Computed values

PET-OMat-S (machine-learned potential) gives Ag6 In1 Sn1 (P4/mmm) ((001) plane strained biaxially by +3%, remaining dimensions unchanged) a strain energy of 14.55 meV atom⁻¹ and a direction-averaged in-plane stress σ$_{ip}$ (positive for tension) of 3.702 GPa.
PBE predicts that Hf2Ti2AlN3 (P-3m1) has an average DOS within approximately ±0.4 eV of the Fermi level of 0.292 states/eV per atom.
PBEsol predicts that Hf1 Li2 Pb1 Se4 (Pmm2) (at 2 GPa) has a calculated energy gap of 0.2 eV.
MACE-MPA-0 (machine-learned potential) predicts that Ag3 Al2 Cu3 (R$\bar{3}$m) has a bulk modulus of 109 GPa.
LDA+SOC predicts that B1 La1 Pt3 (P6/mmm) ((0001) plane strained biaxially by +1.6%, remaining dimensions unchanged) has an average DOS within approximately ±0.2 eV of the Fermi level of 0.469 states/eV per atom.
optB88-vdW predicts that Mo3 N2 Ti1 (Imm2) (+1.5% [010]/[100] shear strain) has an average DOS within approximately ±0.2 eV of the Fermi level of 0.380 states/eV per atom.
PET-OMat-S (machine-learned potential) predicts that K2 Nb1 O6 Ta1 (P4/mmm) (+3% uniaxial deformation along [100]) has a strain energy of 11.96 meV atom⁻¹ and a longitudinal stress in uniaxial tension (+) or compression (−) of 9.332 GPa.
PBE predicts that an atomically thin sheet of Mo1 Nb1 S4 (biaxial in-plane strain ε = +1%) has an average DOS within approximately ±0.2 eV of the Fermi level of 0.459 states/eV per atom, a strain energy of 2.437 meV atom⁻¹ and an average in-plane stress σ$_{2D}$ (+ tensile, − compressive) of 1.406 N/m.
LDA gives Cu1 Ni2 O3 (P$\bar{3}$m1) an average DOS within approximately ±0.2 eV of the Fermi level of 0.683 states/eV per atom, a spin polarization P close to the Fermi level of 7.89 % and a highest spin moment of any atom of 1.015 Bohr magnetons.
RPBE gives hexagonal La$_{2}$O$_{2}$S ((0001) plane strained biaxially by +1.5%, remaining dimensions unchanged) a strain energy of 5.456 meV atom⁻¹ and a direction-averaged in-plane stress σ$_{ip}$ (positive for tension) of 2.803 GPa.
MACE-MPA-0 (machine-learned potential) predicts that SnAl2SiO6 (R3) has an isotropic shear modulus μ (Hill approximation) of 61.34 GPa, a VRH Young's modulus of 164.5 GPa, an elastic stiffness c11 of 333.2 GPa, an elastic stiffness c12 of 142.6 GPa, an elastic stiffness c13 of 84.93 GPa and an elastic stiffness c33 of 280.2 GPa.
PBEsol predicts that O6 Pb2 Sn1 Ti1 (Fm$\bar{3}$m) has a mean atomic volume of 13 Å³ per atom.
PBEsol predicts that Mg5 S3 Se2 (Cm) has a formation enthalpy of -1.3 eV/atom.
PBE gives Cl4 Tl2 Zn1 (P2$_{1}$) a lowest zone-center optical phonon frequency (negative if imaginary) of 24.01 1/cm.
PBE+U predicts that Bi2 Cr1 O6 V1 (C2/c) has a highest spin moment of any atom of 2.940 Bohr magnetons.
PBEsol gives MgLa2O4 (I4/mmm) (+0.8% biaxial strain in the (001) plane) a strain energy of 1.262 meV atom⁻¹ and a direction-averaged in-plane stress σ$_{ip}$ (positive for tension) of 1.877 GPa.
MACE-MPA-0+D3(BJ) (machine-learned potential) gives SrHgPBr (Pmm2) (-2% uniaxial strain along [010]) a mean atomic volume of 30 Å³ per atom.
PBEsol predicts that Se3 W1 (P$\bar{1}$) has a bulk modulus of 62 GPa.
In the lab, unstrained N1 Ta1 (ε, hexagonal B35) shows a band gap of 0 eV (a metal, no gap). PBEsol0 predicts that N1 Ta1 (I4$_{1}$md) ((110)-plane biaxial strain: -1.5%) (remark: doubtful: the step to a band edge, which was taken from another method's bands, may not hold here) has a calculated energy gap of 1.7 eV.
HSEsol gives ZrVO4 (Pmc21) a magnetic moment per atom of 0.2 μ_B/atom.
Experimentally, unstrained As2 Co2 La1 (I4/mmm) has a volume of 17.21 Å³/atom (298 K, diffraction). PBEsol gives As2 Co2 La1 (I4/mmm) ((001)-plane biaxial strain: -1.5%) a mean atomic volume of 17 Å³ per atom.
LDA predicts that Ge3 N8 Si3 (C2) has a length of lattice vector a of 9.306 Å, a lattice parameter b of 6.595 Å, a c-axis length of 6.534 Å, a D$_{calc}$ of 4.806 g cm⁻³, a ⟨d$_{NN}$⟩ of 1.752 Å and a conventional-cell β of 134.5 degrees.
r2SCAN predicts that an atomically thin sheet of As2 S3 has an ionization potential of 5.9 eV.
PBEsol predicts that O6 Sn1 Sr2 Ti1 (P4/mmm) has a formation enthalpy of -2.8 eV/atom.
PBE predicts that Ir4 Nb1 Ti1 (F$\bar{4}$3m) (fixed ZrTiIr$_{4}$ cell) has an average DOS within approximately ±0.2 eV of the Fermi level of 1.355 states/eV per atom.
Experiment gives NaI (Fm-3m) a volume of 33.90 Å³/atom (diffraction). PBE+D3(BJ) predicts that rock-salt NaI has a mean atomic volume of 32 Å³ per atom.
MACE-MPA-0 (machine-learned potential) gives Ba2 Nb1 O6 Sc1 (P4/mmm) ((001)-plane biaxial strain: +0.8%) a mean atomic volume of 15 Å³ per atom.
Experiment gives Li1 N1 Zn1 (antifluorite type, F-43m) a density of 4.61 g/cm³. PBE predicts that Li1 N1 Zn1 (P4$_{2}$/mmc) has a D$_{calc}$ of 4.708 g cm⁻³ and a ⟨d$_{NN}$⟩ of 2.146 Å.
Experimentally, NbI4 (α, Cmc21) has a density of 5.64 g/cm³ (X-ray density). PBE gives NbI4 (P4/mcc) a D$_{calc}$ of 3.735 g cm⁻³, a ⟨d$_{NN}$⟩ of 2.950 Å, a length of lattice vector a of 9.006 Å, a c-axis length of 6.585 Å and a ⟨d⟩ from the I site to its 5 NNs of 3.321 Å.
PBEsol gives C2 Ge2 Pb1 Si3 (Amm2) (at 10 GPa) an average DOS within approximately ±0.2 eV of the Fermi level of 0.228 states/eV per atom.
MACE-MPA-0 (machine-learned potential) predicts that Fe6 Ni1 Pt1 (P4/mmm) (remark: without LO-TO splitting) has a highest-frequency Γ mode without LO–TO splitting of 258 1/cm.
Experiment gives TiN (cubic, Fm-3m) at ambient pressure a density of 5.39 g/cm³ (298 K, from lattice constants). Experiment gives TiN (rock salt, Fm-3m) at ambient pressure a = 4.24 Å (300 K). PBEsol predicts that rock-salt TiN (at 12 GPa) has a length of lattice vector a of 4.159 Å, a D$_{calc}$ of 5.712 g cm⁻³, a ⟨d$_{NN}$⟩ of 2.080 Å, a smallest first-neighbour distance of nitrogen of 2.080 Å, a longest center-to-vertex distance in the N coordination polyhedron of 2.080 Å and a ΔV/V of -3.615 %.